Calculated properties

| Compound | Space group | Theory | Remark | Magnetic moment [μB per atom] | expt. |
|---|---|---|---|---|---|
| MgTa2O6 | Pbcn, no. 60 | DFT-HSE06 | - | 0.00 | - |
| Y2Ti2O5S2 | I4/mmm | DFT-r2SCAN | - | 0.00 | - |
| MnPdO4 | I4_1md, no. 109 | DFT-r2SCAN | - | 0.00 | - |
| ReAlGe | I4mm, no. 107 | DFT-r2SCAN | - | 0.00 | - |
| quaternary Heusler MnCoNiSn | F-43m, no. 216 | DFT-r2SCAN | - | 1.49 | saturation moment per atom 1.2 μB (5 K, magnetisation isotherm to 50 kOe) |
| NaTiF4 | Pbcn | r2SCAN+U | - | 0.00 | - |
| Sr2N | R-3m, no. 166 | vdW-DF-cx | - | 0.00 | - |
| TiSe5 | Cmcm, no. 63 | rev-vdW-DF2 | - | 0.00 | - |
| Y2Re3Ru | P63/mmc | DFT-r2SCAN | - | 0.00 | - |
| SrRuO4 | P2/c, no. 13 | DFT-r2SCAN | - | 0.00 | - |
| Sr2CrNbO6 | P6_3/mmc, no. 194 | r2SCAN+U | - | 0.00 | - |
| Bi2O2(BO3) | Cmc21 | DFT-r2SCAN | - | 0.00 | - |
| Ti2Si3 | Fmmm, no. 69 | DFT-r2SCAN | - | 0.00 | - |
| Cd(NH2)I | Pmma, no. 51 | r2SCAN+D4 | - | 0.00 | - |
| Sr2NiSi | P2_1/m, no. 11 | DFT-r2SCAN | the magnetic order is undecided | 0.01 | - |
| SrV4O10 | P-1, no. 2 | DFT-r2SCAN | the magnetic order is undecided | 0.13 | - |
| CuPO4 | C2/c, no. 15 | r2SCAN+rVV10 | - | 0.00 | - |
| Sr3SiO5 | I4/mcm, no. 140 | r2SCAN0 | - | 0.00 | - |
| SiP2O7 | P63/m | r2SCAN+rVV10 | - | 0.00 | - |
| MgAuO2 | Cmmm, no. 65 | DFT-r2SCAN | - | 0.00 | - |
| Ca3VN3 | Cmcm, no. 63 | DFT-r2SCAN | - | 0.00 | - |
| Y2Mn2Ni15 | R-3m | DFT-r2SCAN | - | 0.78 | - |
| ordered Mg0.2Zn0.8Te | P3m1, no. 156 | DFT-r2SCAN | - | 0.00 | - |
| Ta4FeGe | P4/mcc, no. 124 | DFT-r2SCAN | - | 0.00 | - |
| Li3LaBi2 | P-3m1 | r2SCAN+rVV10 | - | 0.00 | - |
| Ba5Pd2Au5 | C2/m | DFT-r2SCAN | - | 0.00 | - |
| Sn4SbTe5 | I4/mmm | r2SCAN+rVV10 | - | 0.00 | - |
| NiPdGe2 | P2_1/m, no. 11 | DFT-r2SCAN | - | 0.00 | - |
| MgNi2Sn | Fm-3m | DFT-r2SCAN | - | 0.00 | - |
| chalcopyrite CdGeAs2 | - | HSE06+D3 | - | 0.00 | - |
| TiSn4O10 | P-42_1m, no. 113 | r2SCAN+rVV10 | - | 0.00 | - |
| CdI2-type RhTe2 | - | rev-vdW-DF2 | - | 0.00 | - |